In2MoO4(TeO3)2 (P21/c): calculated and measured properties

Volume. Calculations give 13.86 Å³/atom with r2SCAN and 13.4 Å³/atom with r2SCAN+rVV10. Measurements give 13.66 Å³/atom (293 K, diffraction).